Calculated properties

Q: What does revPBE+D3(BJ) give for the (110) surface of NaCl-type RbH (6.3 Å thick film)?
A: The VBM depth below vacuum is 2.6 eV.

Q: What does SCAN give for the (111) surface of Cu3Au-type PtCu3 (10.6 Å thick film)?
A: The calculated Eg is 0.0 eV.
As measured, bulk PtCu3 (ordered L1_2, Pm-3m) has a band gap of 0 eV (metallic, no gap).

Task: estimate the PBE result for a neutral vacant Sn site in SnGe (F-43m, cubic) (supercell of 32 atoms).
Answer: average outward movement of the atoms coordinating the defect site -0.512 Å and largest displacement magnitude among host-lattice atoms 0.512 Å

Q: What does PBEsol give for K2GeF6 (P-3m1, trigonal)?
A: The mean atomic volume is 14 Å³/atom.
As measured, K2GeF6 (P-3m1) has a volume of 14.13 Å³/atom (diffraction).